Calculated properties

hybrid DFT (HSE06) gives Hf₂AlC in #166 a volume of 16.6 Å³/atom. DFT (PBEsol) gives Al2PSb in Cm (remark: doubtful) a mean electronic relative permittivity of 10.42 and a long-wavelength refractive index (mean over directions) of 3.228. DFT (PBEsol) gives VWIrAu in #47 a lowest optical phonon at the zone centre (negative if imaginary) of 61.56 cm⁻¹, an electron-phonon coupling constant λ of 0.457 and an electrons' mean free path at 300 K of 6.356 nm. MEAM (force field) predicts that PtNi4 in I4/m (-1.5% uniaxial strain along [110]) (remark: without LO-TO splitting) has a top optical phonon of 262 cm-1. PET-OMat-S (machine-learned potential) gives ZrNb₃C₃ in #160 (at a pressure of 1.5 GPa) (remark: without LO-TO splitting) a top optical phonon of 639 cm-1. PBEsol on HSE06 bands + SOC predicts that rhombohedral Al₄C₃ in #166 (+2% [112̄0] uniaxial strain) has an electron mobility at 300 K (mean over directions) of 179.1 cm²/(V s), an electron mobility at 300 K (along the stress) of 405.0 cm²/(V s), an electron mobility at 300 K (across the stress, on average) of 66.15 cm²/(V s), a hole mobility at 300 K (mean over directions) of 56.89 cm²/(V s), a hole mobility at 300 K (along the stress) of 30.74 cm²/(V s) and a hole mobility at 300 K (across the stress, on average) of 69.96 cm²/(V s). DFT (PBEsol) gives Zr₂Ni₂Ga in #65 a density of states within about 0.2 eV of the Fermi level of 0.788 states/eV per atom, a shear modulus (Hill average) of 52.33 GPa, a Young's modulus (Hill average) of 138.5 GPa, a Drude plasma energy (mean over directions) of 4.559 eV, a resistivity times mean free path, ρλ (mean over directions) of 9.579 10⁻¹⁶ Ω m² and a Poisson's ratio (Hill average) of 0.323. SevenNet-0 (machine-learned potential) predicts that CsRbAlInO₄ in #10 (remark: without LO-TO splitting) has a top optical phonon of 485 cm-1. HISS predicts that MgCu₂Ga in #123 (+2.4% shear deformation between [100] and [001]) has a lowest optical phonon at the zone centre (negative if imaginary) of 82.93 cm⁻¹. MACE-MPA-0 (machine-learned potential) gives ZrGeO₄ in #65 (under biaxial strain of -0.75% in the (001) plane) an energy relative to the unstrained cell of 1.248 meV/atom and a mean in-plane stress, positive in tension of -2.324 GPa. hybrid DFT (HSE06) predicts that Cu₄ZrS₄ in #121 has a theoretical band gap of 2.84 eV. DFT (r2SCAN) gives M-YNbO₄ a density of 5.527 g/cm³, a mean distance to the nearest neighbour of 1.952 Å, a lattice constant a of 7.084 Å, a lattice constant b of 10.98 Å, a lattice constant c of 5.093 Å and a β of the conventional cell of 131.8 °. In the lab, YNbO4 (C2/c) shows a density of 5.52 g/cm³ and a = 7.645, b = 10.999, c = 5.317 Å (structure refinement by Weitzel & Schröcke, on the paper's own axes). DFT (r2SCAN) predicts that CdPtH₆ in #148 has a lowest optical phonon at the zone centre (negative if imaginary) of 25.75 cm⁻¹. hybrid DFT (HSE06) predicts that GeSnSe₂ in #123 has a lowest optical phonon at the zone centre (negative if imaginary) of -127.8 cm⁻¹. r²SCAN+D3(BJ) gives AuBrCl in #11 a bulk modulus of 19 GPa. DFT (r2SCAN) gives GaAl₃P₂Bi₂ in #160 (under biaxial strain of -0.75% in the (0001) plane) a volume of 25.6 Å³/atom.